r²SCAN run on BaSn5 (P6/mmm) finished: cell volume per atom = 32 A^3/atom
GGA-PBEsol run on In2GaAs3 (I-4m2), (001)-plane biaxial strain: -1.2% finished: strain energy = 2.095 meV per atom, average of the two in-plane principal stresses (tension taken as positive) = -1.042 GPa
GGA-PBEsol run on Sn2GeSiO8 (Cmm2) finished: lowest optical-branch frequency at the BZ center (negative for an imaginary mode) = 131.7 1/cm, mean electronic dielectric constant ε_∞ = 4.329
PET-OMat-S (machine-learned potential) run on Nb2AsP (Cm), -1% uniaxial strain along [001] finished: strain energy = 1.008 meV per atom, uniaxial stress σ (positive in tension) = -1.923 GPa
DFT-LDA run on CrI2 (P21) finished: total magnetic moment per atom = 0.0 μB per atom
PBEsol0 run on wurtzite aluminum arsenide (P63mc) finished: calculated energy band gap = 3.0 eV [experiment: AlAs (F-43m): band gap 2.16 eV (approximate)]
MACE-MPA-0 (machine-learned potential) run on WMo3Ni4 (P-6m2) finished: ΔE_f = 0.1 eV per atom
r²SCAN run on B2 ScCu (Pm-3m) finished: cell volume per atom = 17 A^3/atom [experiment: volume 17.26 Å³/atom (diffraction)]
GGA-PBE run on CsO3Cl (R3m), (11-20)-plane biaxial strain: -0.75% finished: cell volume per atom = 21 A^3/atom [experiment: unstrained CsO3Cl (R3m): volume 19.67 Å³/atom (298 K, diffraction)]
r²SCAN run on LaPd2Ga3 (P6/mmm) finished: ΔE_f = -0.8 eV per atom
GGA-PBEsol run on Ni2GeSi (Pmc21), -3.6% uniaxial strain along [100] finished: density of states at the Fermi energy = 0.312 states/eV per atom, strain energy = 3.322 meV per atom, uniaxial stress σ (positive in tension) = -2.072 GPa
DFT-LDA run on Ag4Cu3Al (Pmm2), (100)-plane biaxial strain: +2% finished: cell volume per atom = 14 A^3/atom
r²SCAN run on Ta2NbN3 (P3), uniaxial strain ∥ [11-20]: -1.6% finished: cell volume per atom = 11 A^3/atom
RPBE run on TiVSi2 (Cmmm), at 8 GPa finished: cell volume per atom = 13 A^3/atom
GGA-PBE run on Na2Re2AsP (P4mm), (001)-plane biaxial strain: +1.5% finished: strain perpendicular to the (001) plane = -1.189 %
r²SCAN run on L12 MgAg3 (Pm-3m) finished: D(E) averaged from about 0.2 eV below to about 0.2 eV above E_F = 0.276 states/eV per atom, average band velocity magnitude at E_F = 12.79 10⁵ m/s